NiCoMoSi3 (R3m, #160) was studied in PET-OMat-S (machine-learned potential), where its bulk modulus equals 170 GPa.
A neutral Ga-site vacancy (V_Ga) in 2H-GaCuO2 (32-atom supercell at -1% equibiaxial strain parallel to (0001), pure elements as reservoirs) was studied in PET-OMat-S (machine-learned potential), where its energy of formation equals 6.4 eV.
Within DFT-PBEsol, the (10-11) surface of AgAl (R-3m) (10.2 Å film) (remark: doubtful) is found to have a density of states within about 0.2 eV of the Fermi energy of 0.288 states/eV per atom.
Within LAK, TiO2 (P6222) (remark: doubtful: it includes the strain energy of another functional's geometry) is found to have an E_f of -3.2 eV per atom. Experiment gives TiO2 (phase not stated) a formation enthalpy of -944.7 kJ/mol (298 K).
B33 NiZr was studied in SCAN, where its computed bandgap energy equals 0.0 eV. When it is measured, the band gap is 0 eV (CrB type, a metal, no gap).
Within WC, the (100) surface of SrPbHf2O6 (I-42m) (5.7 Å film) (remark: doubtful: it includes the strain energy of another functional's geometry) is found to have an E_surf of 1.1 J/m².
A neutral Zn-site vacancy (V_Zn) (site 3 of 3) in Zn3GeO4 (R3m, #160) (calculated in a cell of 32 atoms) was studied in rev-vdW-DF2 (remark: doubtful: the cells may differ in a second way, such as a distortion that only some of them made, so their differences needn't come from the stated change), where its maximum displacement of a host atom from its unrelaxed position equals 1.741 Å.
Within rev-vdW-DF2, vanadium-site Bi (Bi_V) in VHfTe4 (P2/m, #10) (1 of 4 replaced) is found to have a substitution energy E_sub of 1.1 eV.
Within MACE-MPA-0 (machine-learned potential), cubic BAs (F-43m, #216) is found to have an average volume per atom of 14 Å^3/atom. In the lab, it shows a volume of 13.63 Å³/atom (diffraction).
A neutral In-site vacancy (V_In) in AlGaInN3 (Imm2, #44) (calculated in a cell of 30 atoms) was studied in DFT-PBEsol, where its average outward displacement of the defect's nearest neighbors equals 0.086 Å and its maximum displacement of a host atom from its unrelaxed position equals 0.116 Å.
ordered Si1.5Ge0.5C(100) (I-4m2, #119) (d_slab = 6.6 Å) was studied in DFT-PBE, where its E_surf equals 1.2 J/m².
Within vdW-DF, the (110) surface of tetragonal zircon BiVO4 (I41/amd) (5.2 Å film) (remark: doubtful: it includes the strain energy of another functional's geometry) is found to have an E_surf of 0.6 J/m².
Within PET-MAD-S 1.6+D3(BJ) (machine-learned potential), YAl5N6 (P2/m) is found to have an E_f of -1.5 eV per atom.
Within DFT-PBEsol, the (100) surface of YRu2Si2 (I4/mmm) (4.1 Å film) is found to have a density of states within about 0.2 eV of the Fermi energy of 0.994 states/eV per atom.
Within DFT-PBE, Ta2O5(010) (Cmmm, #65) (d_slab = 13.0 Å) is found to have a conduction band minimum below the vacuum level of 4.5 eV. Experimentally, Ta2O5 (phase not stated) has an electron affinity of 3.3 eV.
GeSnSSe(11-20) (R3m, #160) (d_slab = 8.0 Å) was studied in DFT-r2SCAN, where its E_vac − E_VBM equals 5.0 eV.